| Formula | Space group | Case | Method | Remark | Result | expt. |
|---|---|---|---|---|---|---|
| tetragonal Y2SbTe | P4/mmm, tetragonal | - | DFT-PBEsol | without LO-TO splitting | highest-frequency Γ mode without LO–TO splitting 183 cm-1 | - |
| Bi4Si3O12 | I-43d | Rh substituting for Si, 1 in 6 | hybrid DFT (HSE06) | - | computed ε(lowest unoccupied) − ε(highest occupied) 2.317 eV; total spin magnetic moment of the cell 1 μ_B; largest single-site spin moment (m_max) 0.594 μ_B | - |
| orthorhombic Ba2LaPd4Sn3 | C222, orthorhombic | - | r2SCAN+SOC | - | density of states within about 0.4 eV of the Fermi energy 0.585 states/eV per atom | - |
| NaGeP | P63mc | - | BEEF-vdW | doubtful: it includes the strain energy of another functional's geometry | ΔEf -0.30 eV/atom | - |
| monoclinic Pb3SSe2 | P21/m, monoclinic | (010)-oriented surface, 8.5 Å film | TPSS | doubtful: it includes the strain energy of another functional's geometry | γ_surf 0.29 J/m^2 | - |
| rhombohedral In5N2PAs2 | R3m, rhombohedral | (11-20)-oriented surface, 5.9 Å film | DFT (r2SCAN) | - | ⟨dNN⟩ 2.349 Å; z_max − z_min of the slab's atomic positions 4.986 Å; shortest interatomic contact 2.078 Å | - |
| TaWMo2 | Immm | (010) surface, 6.7 Å film | DFT-PBEsol | - | density of states within about 0.2 eV of the Fermi energy 1.018 states/eV per atom | - |
| orthorhombic KSrCaBiO5 | Imm2, orthorhombic | - | MACE-MPA-0 (machine-learned potential) | doubtful: the cell and its end members may not have kept one structure | KSr2BiO5–KCa2BiO5 mixing energy (Immm endmembers as reference) 7.560 meV atom⁻¹ | - |
| monoclinic Ti4GaGe7 | C2, monoclinic | neutral germanium-site vacancy (VGe) (site 2 of 5), 48-atom cell | DFT (r2SCAN) | doubtful: the result may have an error that comes from the set-up or the analysis | average nearest-neighbor outward relaxation at the defect site -0.041 Å | - |
| SrW2O6 | C2/m | (010) surface, 13.2 Å film | DFT (LDA) | - | ionization potential 6.30 eV | - |
| monoclinic Ta3V2C5 | C2/m, monoclinic | - | DFT (r2SCAN) | - | V/N 10.4 Å³ per atom | - |
| cubic Y6Al2N | Fm-3m, cubic | (111)-oriented surface, 21.9 Å film | DFT (LDA) | - | vacuum work function 3.76 eV | - |
| monoclinic dicesium plutonyl tetrachloride | C2/m, monoclinic | - | DFT-PBEsol | - | cell parameter a 12.21 Å; cell parameter along the b axis 7.439 Å; unit cell dimension c 5.942 Å; angle β between the conventional lattice vectors a and c 95.87 degrees | a = 11.785, b = 7.693, c = 5.729 Å (single crystal, 100 K, single-crystal X-ray diffraction, on the paper's own axes) |
| monoclinic tricobalt tetraselenide | - | - | PET-OMat-S (machine-learned potential) | - | ΔEf -0.27 eV/atom | Co0.75Se (alloy): formation enthalpy -54.5 kJ/mol (298.15 K, recalculated from high-temperature measurements) |
| hexagonal AuCu5 | P-62m, hexagonal | neutral copper-site vacancy (VCu) (next to 3 Au and 9 Cu), 36-atom cell, Cu-rich | DFT (r2SCAN) | doubtful | defect formation enthalpy ΔHf 0.75 eV | - |
| Ti3Bi | I4/mcm | (100) surface, 10.7 Å film | DFT (r2SCAN) | - | vacuum work function 3.99 eV | - |
| monoclinic HfPtSi | P21/m, monoclinic | neutral platinum-site vacancy (VPt) (next to 6 Hf, 2 Pt and 4 Si), 36-atom cell, from the pure elements | DFT-PBEsol | - | defect formation enthalpy ΔHf 3.08 eV | - |
| monoclinic MnBiS2Br | C2/m, monoclinic | (100)-oriented surface, 6.2 Å film | HISS | not the ground state | largest single-site spin moment (m_max) 4.614 μ_B | - |
| orthorhombic PdNi2B | Cmcm, orthorhombic | (010)-oriented surface, 8.3 Å film | r2SCAN+rVV10 | - | γ_surf 2.28 J/m^2 | - |
| half-Heusler TaIrGe | - | (110)-oriented surface, 10.5 Å film | HSE12s | - | computed Eg 0.00 eV | bulk TaIrGe (cubic half-Heusler (LiAlSi-type), F-43m): band gap 1.64 eV (ceramic, 300 K, UV-vis diffuse reflectance) |
| cubic SrCa3Pt | Pm-3m, cubic | silver at the platinum position (AgPt), 12.5% Ag | rev-vdW-DF2 | - | density of states within about 0.4 eV of the Fermi energy 0.655 states/eV per atom | - |
| In2Ga3P4As | Imm2 | (100) surface, 8.0 Å film | MS0 | - | electron affinity 3.95 eV | - |
| trigonal Zr3SSe5 | P31m, trigonal | two-dimensional (2D) nanosheet, 2 layers | r2SCAN-L | - | computed lowest direct band-gap energy E_dir 1.363 eV | - |
| SrCu2In5 | C2/m | (001) surface, 8.1 Å film | hybrid DFT (HSE06) | - | density of states within about 0.2 eV of the Fermi energy 0.389 states/eV per atom | - |
| orthorhombic Co4PtNi3 | Pmma, orthorhombic | - | N12 | - | density of states within about 0.4 eV of the Fermi energy 1.255 states/eV per atom; degree of spin polarisation around EF -71.18 %; largest single-site spin moment (m_max) 1.661 μ_B | - |
| hexagonal TaNbCAs | P63mc, hexagonal | tungsten at the tantalum position (WTa), 1 in 8 | DFT-PBEsol | - | density of states within about 0.4 eV of the Fermi energy 0.357 states/eV per atom | - |
| monoclinic Ba2Zn2Al | C2/m, monoclinic | gold at the zinc position (AuZn) (9-fold site), 1 in 12 | hybrid DFT (HSE06) | doubtful: it relaxed to a cell whose proportions differ from the given one's by over 8% | density of states within about 0.4 eV of the Fermi energy 0.672 states/eV per atom | - |
| KScIn2Br6 | R3 | neutral In vacancy (site 1 of 2), 30-atom cell | MS0 | doubtful | total spin magnetic moment of the cell 1 μ_B | - |
| Zr2Co3Al | P63/mmc | (10-10) surface, 13.1 Å film | DFT (r2SCAN) | - | γ_surf 2.47 J/m^2 | - |
| Ta6Co7 μ phase | - | - | N12 | doubtful: it includes the strain energy of another functional's geometry | ΔEf -0.25 eV/atom | - |
| Ba3CoTa2O9 | P-3m1 | neutral O vacancy (next to 2 Ta), 30-atom cell | PBEsol+DMFT | - | maximum long-time d-shell magnetic moment in the paramagnetic phase 2.867 μ_B; instantaneous d-shell moment (maximum over sites) 2.900 μ_B | - |
| Y6Ru5Ag | - | (001)-oriented slab, about 7 Å thick ({110} on the underlying cubic axes), with Rh for the outermost Ru | DFT-PBEsol | doubtful | density of states within about 0.2 eV of the Fermi energy 0.646 states/eV per atom | - |